DFT results

With GGA-PBEsol, we obtain for CdNi3O4 (Pm-3m) (remark: doubtful) a magnetization M of 0.20 μB/atom.

With revPBE, we obtain for cubic barium ruthenate (remark: doubtful) a magnetization M of 0.33 μB/atom. As measured, it has a saturation moment per atom of 0.16 μB (3C cubic perovskite).

With r²SCAN, we obtain for Mn2NAs (P-6m2) a magnetization M of 1.00 μB/atom.

With GGA-PBE, we obtain for tetragonal CrBaSb2 (#139) (-0.75% uniaxial deformation along [001]) a magnetization M of 0.00 μB/atom.

With r2SCAN+rVV10, we obtain for cubic FeLaTe3 (#221) a magnetization M of 0.67 μB/atom.

With AM05, we obtain for fct FePt a magnetization M of 1.60 μB/atom. Experimentally, FePt (P4/mmm) has a net moment of 1.7 μB/atom.

Calculations on CaCu5-type Co5Y (-1.5% (0001) biaxial strain) with vdW-DF-C09 yield a magnetization M of 1.07 μB/atom. Experimentally, unstrained Co5Y (P6/mmm) has a saturation moment per atom of 1.38 μB (average per Co atom).

Calculations on hexagonal ReWSe4 (#187) with LDA yield a magnetization M of 0.00 μB/atom.

Calculations on monoclinic RuHfCa2O6 (#12) with GGA-PBEsol yield a magnetization M of 0.20 μB/atom.

Calculations on orthorhombic VTaO4 (#65) with GGA-PBE yield a magnetization M of 0.33 μB/atom.

With r²SCAN, we obtain for Li2FeO2F (P-3m1) a magnetization M of 0.83 μB/atom.

Calculations on TiTaO4 (P-4m2) (at 4.5 GPa) with TPSS yield a magnetization M of 0.15 μB/atom.

With GGA-PBEsol, we obtain for hexagonal VWSe4 (#187) (at the lattice parameters of WMoSe4) a magnetization M of 0.14 μB/atom.

With GGA-PBEsol, we obtain for orthorhombic ordered FeS0.25Te0.75 (#25) (under biaxial strain of +2% in the (100) plane, other dimensions fixed) (remark: doubtful) a magnetization M of 0.55 μB/atom.

With GGA-PBE, we obtain for monoclinic MnPb4S2Te3 (#12) (under biaxial strain of +3% in the (001) plane, other dimensions fixed) a magnetization M of 0.50 μB/atom.

With GGA-PBEsol, we obtain for orthorhombic CuCo (#25) a magnetization M of 0.78 μB/atom.

Calculations on trigonal VZrHfS6 (#156) (at the lattice parameters of HfZrVSe6) with PBE+D3(BJ) yield a magnetization M of 0.11 μB/atom.

With GGA-PBEsol, we obtain for orthorhombic CoFeB (#69) a magnetization M of 0.91 μB/atom.

Calculations on monoclinic NiFe4 (#12) (+1.5% (100) biaxial strain) with GGA-PBE yield a magnetization M of 2.17 μB/atom. Experimentally, unstrained Fe0.8Ni0.2 (alloy) has a saturation moment per atom of 2.22 μB.

With LDA, we obtain for BaSrRu2O6 (Imm2) (remark: doubtful) a magnetization M of 0.23 μB/atom.

Calculations on FeCoNi2 (Pmm2) (-1% uniaxial strain along [001]) with GGA-PBE yield a magnetization M of 1.42 μB/atom.

With HSEsol, we obtain for tetragonal Cr2YRbO6 (#123) (-3.6% uniaxial deformation along [100]) a magnetization M of 0.40 μB/atom.

Calculations on a sheet of InCr3O4Cl4 with GGA-PBEsol yield a magnetization M of 0.75 μB/atom.

Calculations on cubic cobalt (Co) (#225) with GGA-PBE yield a magnetization M of 1.67 μB/atom. Experiment gives it a saturation moment per atom of 1.751 μB (fcc, extrapolated from measurements above the hcp-fcc transformation).